Pd2ZrGa (Fm-3m) / DFT (PBE) / lattice parameter a: 6.460 Å [experiment: a = 6.375 Å (polycrystal, powder XRD)]
orthorhombic GdFeO₃ / PBE+U (remark: of the electrons alone, at long wavelengths) / RI: 2.57 / Δn: 0.0685
ZrTe₃O₈ (#206) / B3LYP / lattice parameter a: 11.662 Å [experiment: a = 11.308 Å (293 K, diffraction)]
NaMgF3 (Pnma) / BLYP / lattice parameter a: 5.594 Å / lattice constant b: 7.803 Å / unit-cell parameter c: 5.448 Å [experiment: a = 5.492, b = 7.674, c = 5.365 Å (diffraction, on the paper's own axes)]
NaVSi₂O₆ pyroxene / PBE0 / calculated smallest direct band-gap energy E_g,dir: 4.17 eV
Pb₂NbO₂(SeO₃)₂Cl (#4) / PBE+D3 (remark: D3 may have made this false) / lattice parameter a: 8.612 Å / lattice constant b: 5.449 Å / unit-cell parameter c: 10.783 Å / unit cell parameter beta: 111.56 degrees
romarchite (SnO) / PBE0 / lattice parameter a: 3.799 Å / unit-cell parameter c: 5.029 Å [experiment: a = 3.8, c = 4.82 Å (B10 or B11 type)]
iridarsenite (IrAs₂), at the r2SCAN geometry / evGW0 / calculated E_g: 1.26 eV [experiment: optical gap 1.0 eV (298 K, approximate)]